SevenNet-0 (machine-learned potential) gives ε-FeSi [P213, No. 198] ([111] axis strained uniaxially by +0.8%) (remark: without LO-TO splitting) a maximum zone-center phonon frequency (no LO-TO splitting) of 399 1/cm. As measured, unstrained FeSi (cubic B20, P213) has a highest zone-centre phonon of 454 cm⁻¹ (single crystal, 4 K, far-infrared reflectivity).
PBEsol predicts that rock-salt NbC has a cell volume per atom of 11 Å^3/atom. In the lab, NbC (Fm-3m) shows a volume of 11.16 Å³/atom (diffraction).
PBEsol predicts that In3GaN4 [Pm] (+1% biaxial strain in the (001) plane) has a strain energy per atom of 2.036 meV/atom and a half-trace of the in-plane stress tensor (compression negative) of 2.370 GPa.
PBE predicts that Nb4C3N [Pm-3m] (remark: doubtful: it includes the strain energy of another functional's geometry) has a ΔE_f of -0.7 eV/atom.
PBEsol predicts that tetragonal BiZnK [P4/nmm, No. 129] has a ΔE_f of -0.2 eV/atom.
rigid-ion Morse (force field) gives inverse spinel TiMg2O4 [Imma, No. 74] a cell volume per atom of 11 Å^3/atom.
LDA predicts that hexagonal close-packed Mg ([11-20] axis strained uniaxially by +1.5%) (remark: without LO-TO splitting) has a maximum zone-center phonon frequency (no LO-TO splitting) of 267 1/cm. In the lab, unstrained Mg (hcp, P63/mmc) shows a highest zone-centre phonon of 7.23 THz (290 K, Γ3+ mode, from force-constant fit to measured phonon data).
GW (G0W0 from PBE) predicts that Al4P2AsSb [P-42m] (-1.2% uniaxial strain along [110]) has a calculated bandgap energy of 1.0 eV.
PET-OMat-S (machine-learned potential) predicts that monoclinic SnGeSb4Se8 [P2/m, No. 10] (remark: without LO-TO splitting) has a maximum zone-center phonon frequency (no LO-TO splitting) of 192 1/cm.
PBE+D3 gives orthorhombic SnGe3O8 [Immm, No. 71] (uniaxially strained by +2.4% along [010], zero transverse strain) an effective mass of electrons of 0.18 m0.
PBEsol gives orthorhombic NbPb2BiO6 [Amm2, No. 38] a calculated bandgap energy of 1.5 eV.
GFN1-xTB (tight binding) gives orthorhombic MoW2TaS8 [Pmm2, No. 25] a compression modulus of 61 GPa.
MACE-MPA-0 (machine-learned potential) gives AlB2P2As [P3m1] (+2% biaxial strain in the (10-10) plane) a cell volume per atom of 15 Å^3/atom.
PBE predicts that orthorhombic NbTiZrN3 [Imm2, No. 44] has a density of states within about 0.2 eV of the Fermi energy of 0.392 states/eV per atom.
PBE+D3(BJ) gives Zr2TiSnS8 [P2/m] (+0.75% uniaxial strain along [100]) an a of 6.312 Å, a unit-cell edge length b of 3.572 Å, a cell length c of 11.27 Å, a D_calc of 3.957 g/cc, a ⟨d_NN⟩ of 2.513 Å and a minimum first-shell distance around Ti of 2.452 Å.
LDA predicts that Ag [Fm-3m] has a polycrystalline transverse sound velocity of 1.892 km/s and an elastic Debye temperature θ_D of 250.3 K. In experiments on it, the transverse speed of sound is 1.61 km/s (polycrystal, 295 K) and the Debye temperature is 225 K (fcc, bulk value).
LDA predicts that monoclinic NiPdPt2Fe2 [Cm, No. 8] has a net magnetization of 1.2 μB/atom.
PBE gives trigonal Ge3Si [P3m1, No. 156] an a of 4.012 Å, a cell length c of 13.17 Å, a D_calc of 4.450 g/cc and a ⟨d_NN⟩ of 2.450 Å.
PBEsol predicts that InAlO3 [R32] (+2% biaxial strain in the (10-10) plane, other dimensions held) has a strain energy per atom of 10.21 meV/atom and a half-trace of the in-plane stress tensor (compression negative) of 8.024 GPa.
LDA gives delta1-MoN (remark: doubtful: it includes the strain energy of another functional's geometry) a ΔE relative to the NiAs-type structure of 98.16 meV/atom.
r2SCAN gives rhombohedral Ni3CdCs4F12 [R-3m, No. 166] (+3.6% (0001) biaxial strain) a net magnetization of 0.3 μB/atom.
LDA gives tetragonal ZnMgF4 [P-421m, No. 113] a calculated bandgap energy of 4.4 eV.
MACE-MPA-0 (machine-learned potential) gives cubic Ti2SrSnO6 [Fm-3m, No. 225] an aggregate compressional wave velocity V_P of 7.613 km/s, a polycrystalline transverse sound velocity of 4.237 km/s and an elastic Debye temperature θ_D of 608.9 K.
PBE0 gives cubic Ge3TiO8 [P-43m, No. 215] a calculated bandgap energy of 3.0 eV.